Computed values

Crystal & Symmetry & Case & Theory & Remark & Result & experimental value \\
\hline
B₂Ir₃Pt₃Ti₂ & P4mm & under an applied pressure of 12 GPa & PBE & - & mean density of states in a window of roughly ±0.2 eV centred on EF 0.505 states/eV per atom & - \\
LaLuNi₂O₆ & Imm2 & non-spin-polarized & PBE+U & - & mean density of states in a window of roughly ±0.2 eV centred on EF 0.314 states/eV per atom & - \\
BCoFe & Fmmm & - & PW91 & - & mean density of states in a window of roughly ±0.2 eV centred on EF 0.775 states/eV per atom; spin polarisation near the Fermi level -23.83 %; maximum local spin moment 1.917 μ_B & - \\
manganese bismuth (MnBi) & P6₃/mmc & under an applied pressure of 3 GPa & PBEsol & - & mean density of states in a window of roughly ±0.2 eV centred on EF 0.552 states/eV per atom; average vF 5.200 10⁵ m/s; spin polarisation near the Fermi level 0.00 %; maximum local spin moment 3.165 μ_B & MnBi (P63/mmc) at ambient pressure: ordered moment 4.18 μB (for Mn, 10 K, neutron powder diffraction) \\
IrSn₂ & Fm3̄m & - & PW91 & - & mean density of states in a window of roughly ±0.2 eV centred on EF 0.466 states/eV per atom; average vF 7.198 10⁵ m/s & - \\
Mn3Fe3Sn2 & P-6m2 & +3% biaxial strain in the (0001) plane & r2SCAN & doubtful: the cell may not be fully relaxed & mean density of states in a window of roughly ±0.2 eV centred on EF 0.694 states/eV per atom; spin polarisation near the Fermi level -38.55 %; maximum local spin moment 3.531 μ_B & - \\
AgAu₂In & F4̄3m & - & PBE & - & mean density of states in a window of roughly ±0.2 eV centred on EF 0.266 states/eV per atom; average vF 13.39 10⁵ m/s & - \\
InSn₅ & F222 & - & PBE & - & mean density of states in a window of roughly ±0.2 eV centred on EF 0.510 states/eV per atom & - \\